With r2SCANh, we obtain for CaZn2N2 in P-3m1 a calculated energy gap of 1.81 eV. In the lab, it shows a band gap of 1.9 eV (crystalline CaZn2N2, powder, 300 K, optical absorption). Calculations on CrNiP in Pnma with GGA-PBE yield a magnetization M of 0.00 μB/atom. In experiments on it, the net moment is 0.272 μB/atom (with 9.7% by weight of a second CrNiP phase, at 4.2 K, from an Arrott plot of magnetisation, on a polycrystal). Calculations on hexagonal GdPdAl with r²SCAN (remark: the magnetic order is undecided) yield a maximum on-site magnetic moment of 7.12 μ_B, a μ0M of 1.42 T, a magnitude of the spin polarization at the Fermi level of 6 % and an energy of the lowest non-ferromagnetic order relative to the ferromagnetic state of 1 meV per magnetic atom. Calculations on WCl3 (tungsten(III) chloride) in R-3, rhombohedral with r2SCAN+U+rVV10 yield a maximum on-site magnetic moment of 1.89 μ_B, a μ0M of 0.00 T and an energy of the lowest non-ferromagnetic order relative to the ferromagnetic state of -42 meV per magnetic atom. With HSE, we obtain for GeSiO4 in I-4 a mean atomic volume of 15.8 A^3/atom. Calculations on AlBC in Cmcm, orthorhombic with GGA-PBE yield a ρ of 2.97 g/cm^3, a signed distance to the hull of all other phases (positive above) of 273 meV/atom, a crystal binding energy relative to isolated atoms of 5.67 eV per atom and a total density of states (TDOS) at EF of 0.12 per eV per atom. Calculations on Tl2Hg3Se3S in C2, monoclinic with r2SCAN+rVV10 yield a ΔEf of -0.33 eV per atom. With GGA-PBE, we obtain for Li3Zn in Fm-3m, cubic a ΔEf of -0.10 eV per atom. With GGA-PBE, we obtain for CuSe3S6 in C2, monoclinic a ρ of 2.24 g/cm^3, a signed distance to the hull of all other phases (positive above) of 76 meV/atom and a crystal binding energy relative to isolated atoms of 2.94 eV per atom. Calculations on Cu2MnVS4 in Pm, monoclinic with r²SCAN yield a ρ of 4.51 g/cm^3, a signed distance to the hull of all other phases (positive above) of 84 meV/atom, a crystal binding energy relative to isolated atoms of 4.23 eV per atom and a total density of states (TDOS) at EF of 0.14 per eV per atom. Calculations on V2Cl5F in Fdd2, orthorhombic with a study of an altermagnet's splitting in HSE06 (with r2SCAN's k-mesh correction) yield an average altermagnetic splitting ⟨ΔE⟩ from HSE06 of 0.038 eV. With r2SCAN+D4, we obtain for N2S4O2 in P-1, triclinic a ΔEf of -0.11 eV per atom. Calculations on Cs3Li3As2 in P-3m1, trigonal with r²SCAN yield a mean atomic volume of 35.6 A^3/atom. Calculations on Ta2Ir7B in C2/m with GGA-PBE yield a magnetization M of 0.00 μB/atom. With r²SCAN, we obtain for KLiTe in P63/mmc, hexagonal a ΔEf of -1.23 eV per atom. With r²SCAN, we obtain for Sr2CoIrO6 in C2/m, monoclinic a ΔEf of -1.96 eV per atom.